{"formula": "filled skutterudite LaFe₄Sb₁₂", "xc": "optB88-vdW", "net magnetic moment [μB/atom]": 0.06}
{"formula": "Ti₂AlC MAX phase", "xc": "LAK", "net magnetic moment [μB/atom]": 0.00}
{"formula": "La-Ti-Al compound LaTi₂Al₂₀", "sg": "#227", "xc": "optB86b-vdW", "net magnetic moment [μB/atom]": 0.00}
{"formula": "tolbachite (CuCl₂)", "xc": "RPBE", "remark": "in its own antiferromagnetic order", "net magnetic moment [μB/atom]": 0.00}
{"formula": "orthorhombic CuGeO₃", "sg": "#51", "xc": "r²SCANh", "remark": "in its own antiferromagnetic order", "net magnetic moment [μB/atom]": 0.00}
{"formula": "modified-fluorite RuO₂", "xc": "vdW-DF3-opt2", "net magnetic moment [μB/atom]": 0.00}
{"formula": "K₂EuGeSe₅", "sg": "#14", "xc": "r²SCAN+rVV10", "net magnetic moment [μB/atom]": 0.78}
{"formula": "K₂Mn(SO₄)₂·2H₂O", "sg": "#2", "xc": "rVV10", "remark": "in its own antiferromagnetic order", "net magnetic moment [μB/atom]": 0.00}
{"formula": "beta1-Ni₃Si", "xc": "r²SCAN", "net magnetic moment [μB/atom]": 0.00}
{"formula": "K₂EuSiSe₅", "sg": "#14", "xc": "vdW-DF-cx", "remark": "in its own antiferromagnetic order", "net magnetic moment [μB/atom]": 0.00}
{"formula": "monoclinic MoO₂", "sg": "#14", "xc": "vdW-DF3-opt2", "net magnetic moment [μB/atom]": 0.00}
{"formula": "AlB2-type UB₂", "xc": "PBE", "net magnetic moment [μB/atom]": 0.00}
{"formula": "terbium iron oxide TbFeO₃", "sg": "#62", "xc": "r²SCAN+U", "remark": "in its own antiferromagnetic order; 4f moments left out", "net magnetic moment [μB/atom]": 0.00}
{"formula": "FeB-type LaSi", "xc": "PBE", "net magnetic moment [μB/atom]": 0.00}
{"formula": "shandite-type Co₃Sn₂S₂", "xc": "vdW-DF2", "net magnetic moment [μB/atom]": 0.14, "experiment": "saturation moment per atom 0.1329 μB (shandite, magnetometry)"}
{"formula": "L12 YPd₃", "xc": "PBE0", "net magnetic moment [μB/atom]": 0.00}
{"formula": "sursassite Mn₂Al₃Si₃O₁₁(OH)₃", "xc": "LDA", "remark": "in its own antiferromagnetic order", "net magnetic moment [μB/atom]": 0.00}
{"formula": "monazite CePO₄", "xc": "rVV10", "net magnetic moment [μB/atom]": 0.17}
{"formula": "siderite (FeCO3)", "sg": "R-3c", "xc": "r²SCAN0", "remark": "in its own antiferromagnetic order", "net magnetic moment [μB/atom]": 0.00}
{"formula": "CeB4", "sg": "P4/mbm", "xc": "revTPSS", "net magnetic moment [μB/atom]": 0.00}
{"formula": "CrOCl", "sg": "#59", "xc": "revPBE", "remark": "it relaxed far from the starting structure", "net magnetic moment [μB/atom]": 1.00}
{"formula": "xenotime YbPO₄", "xc": "vdW-DF-cx", "net magnetic moment [μB/atom]": 0.17}
{"formula": "C15 TaCo₂", "sg": "#227", "xc": "PBE0", "remark": "in its own antiferromagnetic order", "net magnetic moment [μB/atom]": 0.00}
{"formula": "magnetoplumbite (PbFe₁₂O₁₉)", "xc": "PBE+D3", "remark": "D3 may have made this false", "net magnetic moment [μB/atom]": 0.62, "experiment": "saturation moment per atom 0.625 μB (magnetoplumbite)"}
{"formula": "cesium potassium manganese fluoride Cs₂KMnF₆", "sg": "#225", "xc": "revPBE+D3", "net magnetic moment [μB/atom]": 0.40}
{"formula": "monoclinic CrS", "xc": "MS2", "remark": "in its own antiferromagnetic order", "net magnetic moment [μB/atom]": 0.00}
{"formula": "GdAlO3 perovskite", "sg": "Pnma", "xc": "vdW-DF3-opt2", "remark": "in its own antiferromagnetic order", "net magnetic moment [μB/atom]": 0.00}
{"formula": "rutile-type NiF₂", "xc": "r²SCAN+rVV10", "remark": "in its own antiferromagnetic order", "net magnetic moment [μB/atom]": 0.00}
{"formula": "rubidium iron molybdenum oxide RbFeMo₂O₈", "sg": "#164", "xc": "vdW-DF3-opt2", "remark": "in its own antiferromagnetic order", "net magnetic moment [μB/atom]": 0.00}
{"formula": "orthopyroxene MnGeO₃", "xc": "r²SCAN+rVV10", "remark": "in its own antiferromagnetic order", "net magnetic moment [μB/atom]": 0.00}
{"formula": "B19 TiPd", "sg": "Pmma", "xc": "HSEsol", "net magnetic moment [μB/atom]": 0.58}
{"formula": "hexagonal Ti₅Si₃", "xc": "r²SCAN-L", "net magnetic moment [μB/atom]": 0.00}